Simulation summary

Crystal	Space group	Method	Volume [Å³/atom]	experimental value
Co4Pt3	I4/mmm, tetragonal	DFT-r2SCAN	12.9	-
ScPd2Bi	Fm-3m, cubic	DFT-r2SCAN	18.8	-
Mg5Pd2ZnIn2	P4/mbm, tetragonal	DFT-r2SCAN	19.5	-
CaRhAs	P2_13, cubic	DFT-r2SCAN	21.5	-
CaPd3Sn2	Pnma	DFT-r2SCAN	19.6	-
MnPd14Ag	P4/mmm	DFT-r2SCAN	15.1	-
Sr3BiN	Pm-3m	r²SCAN+rVV10	28.1	-
HgPd2PtO6	Cmmm, orthorhombic	DFT-r2SCAN	11.8	-
V4CrFe	C2/m, monoclinic	DFT-r2SCAN	12.5	-
C11H16N2O2S	P-1, triclinic	r²SCAN+rVV10	8.4	-
Rb3TlAs2	Ibam, orthorhombic	r²SCAN+rVV10	36.9	-
CrV2S4	C2/m	DFT-r2SCAN	16.4	-
CaCuGa2	R-3m, rhombohedral	DFT-r2SCAN	19.9	-
TlFe2PdCl8	C2/m, monoclinic	r²SCAN+U+rVV10	26.3	-
Y5NiZn4	P4/mmm	DFT-r2SCAN	21.9	-
MnFeCoGe	F-43m, cubic	DFT-r2SCAN	12.1	-
CoNiP	F-43m, cubic	DFT-r2SCAN	11.5	-
FeSi2	Cmce	DFT-r2SCAN	12.2	volume 12.54 Å³/atom (diffraction)
Ca2Zn6Sn3	P-62m, hexagonal	DFT-r2SCAN	21.6	-
Mg3Pd	Cmcm, orthorhombic	DFT-r2SCAN	19.7	Mg3Pd (P63cm): volume 19.39 Å³/atom (293 K, diffraction)
RuGe	Pnma, orthorhombic	DFT-r2SCAN	14.7	-
C12H14N4O3	P-1, triclinic	r²SCAN+rVV10	9.1	-
NpGe3	Pm-3m, cubic	DFT-r2SCAN	19.2	-
CrV4S8	P6_3/mmc, hexagonal	DFT-r2SCAN	16.4	-
ZrGa	Cmcm, orthorhombic	DFT-r2SCAN	19.2	ZrGa (I41/amd): volume 19.20 Å³/atom (diffraction)
BaSrCdAsP	Cmc21	r²SCAN+rVV10	29.0	-
CsV2Br8	P-1, triclinic	r²SCAN+U+rVV10	33.8	-
Cu4Ag	P4/nmm, tetragonal	DFT-r2SCAN	12.7	-
LaPaTe4	P2_1/m, monoclinic	r²SCAN+rVV10	32.3	-
Hf3Pd12Al	P4/mmm, tetragonal	DFT-r2SCAN	15.5	-
SrAg2In2	Pnma, orthorhombic	DFT-r2SCAN	25.2	-
Sc6MgZn5	Immm, orthorhombic	DFT-r2SCAN	19.1	-